* ZrHgS2 (space group R-3m): r²SCAN+rVV10 mean atomic volume 24.7 A^3/atom
* K1 O4 Se1 (space group P-1): mBEEF ΔH_f -1.15 eV per atom
* Au1 O3 Se1 (space group P21/m): HSEsol calculated band-gap energy 0.00 eV
* Pd3 Rh1 (space group C2/m): r²SCAN mean atomic volume 14.7 A^3/atom
* trilithium vanadate (space group P2/c): GLLB-SC calculated band-gap energy 3.85 eV [expt.: Li3VO4 (Pmn21): optical gap = 3.87 eV (single crystal, UV-visible transmission edge)]
* TaMnIrNi (space group Pmmm): r²SCAN (remark: doubtful) elastic Debye temperature θ_D 364.1 K
* As1 F1 O4 Sn1 (space group C2/m): r²SCAN mean atomic volume 14.2 A^3/atom
* Mn1 Se8 Ti4 (space group C2/m): GGA-PBEsol mean atomic volume 19.5 A^3/atom
* O2 Pb4 Se1 Te1 (space group Amm2): r²SCAN+rVV10 effective mass of electrons 0.43 m₀
* Bi1 P1 Tl2 (space group I-42d): rMS-RPBEl density of states within about 0.2 eV of the Fermi energy 0.118 states/eV per atom
* Bi2 Fe1 O6 Sc1 (space group P4/mmm): OFR2 total magnetic moment per atom 0.18 μB per atom
* ordered Cd0.2Hg0.8Se0.2Te0.8 (space group Imm2): SOGGA ΔH_f -0.16 eV per atom
* AuZn5Ga4 (space group R-3m): GGA-PBEsol (remark: without LO-TO splitting) ω_max(Γ) 225 1/cm
* calcium metastannate (space group R-3): BEEF-vdW median photon energy hν for optical transitions 8.773 eV
* B2 ZnY: PET-MAD-S 1.6 (machine-learned potential) bulk modulus B 64 GPa [expt.: bulk modulus = 64.2 GPa (single crystal, from single-crystal elastic constants)]
* Dy1 Pb1 Pt1 (space group F-43m): MACE-MPA-0 (machine-learned potential) (remark: not the ground state) G_H 26.00 GPa, Hill-averaged Young's modulus 69.09 GPa, elastic modulus C11 101.7 GPa, elastic modulus C12 50.01 GPa, elastic modulus C44 26.10 GPa, Poisson's ratio (Hill) 0.329
* TiRu2Si (space group Fm-3m), +0.5% uniaxial strain along [110]: PET-OMat-S (machine-learned potential) mean atomic volume 13.5 A^3/atom
* Al1 Co5 (space group Amm2), ferromagnetic order: GGA-PBEsol density of states within about 0.2 eV of the Fermi energy 1.010 states/eV per atom, spin polarisation near the Fermi level -59.30 %, largest single-site spin moment (m_max) 1.642 Bohr magnetons
* Ir1 Li1 Sn1 Zr1 (space group F-43m): HSE (remark: without LO-TO splitting) ω_max(Γ) 387 1/cm
* VAl4 (space group Im-3m): SCAN spin polarisation near the Fermi level -59.67 %, largest single-site spin moment (m_max) 0.636 Bohr magnetons
* CuSn2 (space group Fm-3m): HSE12s (remark: doubtful) density of states within about 0.2 eV of the Fermi energy 0.452 states/eV per atom, average electron speed at the Fermi level 12.01 10⁵ m/s
* Br2 I2 Ir1 (space group Cmmm): TASK density of states within about 0.2 eV of the Fermi energy 0.920 states/eV per atom
* Cu2 Hg1 S1 Se3 Sn1 (space group Cm), -1.5% axial strain in the [001] direction: vdW-DF-cx mean atomic volume 24.3 A^3/atom
* Co7 Ru5 (space group P3m1): optB86b-vdW calculated band-gap energy 0.00 eV